Benchmark for α-MnTe2O5

Volume: calculated: r2SCAN+U 15.74 Å³/atom | measured: 15.58 Å³/atom (diffraction); 15.85 Å³/atom (diffraction)